Computed values

1. Cs6CdIn6Sn6 in #148: DFT-r2SCAN B0 14 GPa
2. Sc2CoIr in #225: DFT-r2SCAN magnetic moment 0.00 μB/atom
3. AlWO4 (101) surface in #65: r²SCAN+U (remark: perhaps lowered by a distortion) surface formation energy 1.54 J m⁻²
4. TlNbI3Br3 in R3: r²SCAN+rVV10 B0 11 GPa
5. Rb2Sn4TeCl8 in #87: HSEsol optical permittivity ε_opt 3.91, minimum optical phonon frequency at q = 0 14 cm⁻¹, ω_max(Γ) with LO–TO splitting 271 cm⁻¹
6. Sm2RhAg (211) surface in #225: DFT-r2SCAN surface formation energy 1.08 J m⁻²
7. 2H-WTe2: DFT-HSE06 calculated minimum direct band gap 1.36 eV
8. CdBe4Te5 in P-4m2: r²SCAN+rVV10, from the elastic constants longitudinal sound velocity vl (polycrystalline average) 4.33 km s⁻¹, polycrystalline shear wave velocity vs 2.47 km s⁻¹, elastic Debye temperature 279 K
9. KNbO2 in #194: DFT-HSE06 calculated Eg 1.88 eV
10. Sr2WO4(O2) in #14: r²SCAN+rVV10 E_form -2.58 eV/atom
11. Cu3Co2AlO6 in P-3m1: r²SCAN+U static relative permittivity 9.2
12. Na2BiSbSe4 in P21/m: DFT-r2SCAN E_form -0.79 eV/atom
13. HfTiSn2O6 in #160, gap: G0W0: derived from HSE06, and from the Bethe-Salpeter equation (on r²SCAN's bands, from G0W0's gap), with any spin-orbit correction lowest bright exciton energy (incl. any SOC shift) 3.30 eV
14. CsRbCd3Te4 in Ima2: r²SCAN+rVV10 calculated minimum direct band gap 2.07 eV
15. GeSiP2H2 in #8: TASK calculated Eg 2.98 eV
16. In3Al2BiSb4 in #160: r²SCAN+rVV10 magnetic moment 0.00 μB/atom
17. Ga3Al in #136: DFT-r2SCAN E_form 0.22 eV/atom
18. Sm4MgGa6Al6 in Im-3m: DFT-r2SCAN (remark: 4f levels left out) calculated Eg 0.00 eV
19. FeSbO3 in #8: r²SCAN+U G 39 GPa, Young's modulus of elasticity 101 GPa
20. BaAg4Al in #187: DFT-r2SCAN ω_max(Γ) without LO-TO splitting 213 cm⁻¹, frequency of the lowest-lying optical mode 19 cm⁻¹, frequency ω for in-phase motion of barium and its periodic copies 77 cm⁻¹
21. FeCoSi4 (01-15) surface in #166: DFT-r2SCAN surface formation energy 1.74 J m⁻²
22. Ba3MgCd5As6 in #157: HSE06+D3 calculated minimum direct band gap 1.30 eV, calculated band gap in the presence of spin-orbit coupling 1.19 eV, theoretical density 6.17 g/cm^3, energy above the lowest-energy combination of other phases 0 meV atom⁻¹
23. Mo4Ga3Al17 in #5: DFT-PBEsol G 97 GPa, Young's modulus of elasticity 231 GPa
24. MoSiP2S in #156: TASK calculated TASK lowest direct band gap minus fundamental band gap 0.69 eV
25. ScZr2 in #63: DFT-r2SCAN magnetic moment 0.00 μB/atom
26. HfTiB4 in #191: DFT-r2SCAN electron-phonon resistivity at room temperature along the direction of highest conductivity 5.29 μΩ cm, ratio of the resistivity along the least conductive direction to that along the most conductive 1.46, ρph(77 K) from Ziman's formula with r2SCAN 0.31 μΩ cm, r2SCAN relative temperature coefficient of the electron-phonon resistivity, d(ln ρ)/dT, at room temperature 0.527 % per K, Drude momentum relaxation time at room temperature calculated with r²SCAN 48.1 fs, r2SCAN plasma frequency 4.15 eV
27. BaMg2Te3 in #63: DFT-r2SCAN E_form -1.35 eV/atom
28. Na2PdH4 in #139: DFT-HSE06 calculated minimum direct band gap 3.47 eV
29. ZrTaN in P4/nmm: DFT-r2SCAN atomic volume 14.5 Å³/atom
30. AlAsO4 in #109, compare: structure: DFT-PBEsol GGA-PBEsol atomic volume 9.06 Å³/atom, PBEsol formation enthalpy ΔHf at 0 K -2.041 eV/atom [lab value: AlAsO4 (P3121): volume 13.63 Å³/atom (293 K, diffraction), formation enthalpy -1431.1 kJ/mol (298.15 K)]
31. CaNiF5 in C2/c: r²SCAN+U theoretical density 3.37 g/cm^3, energy above the lowest-energy combination of other phases -3 meV atom⁻¹
32. NbP4O12 in #60: DFT-HSE06 calculated minimum direct band gap 2.13 eV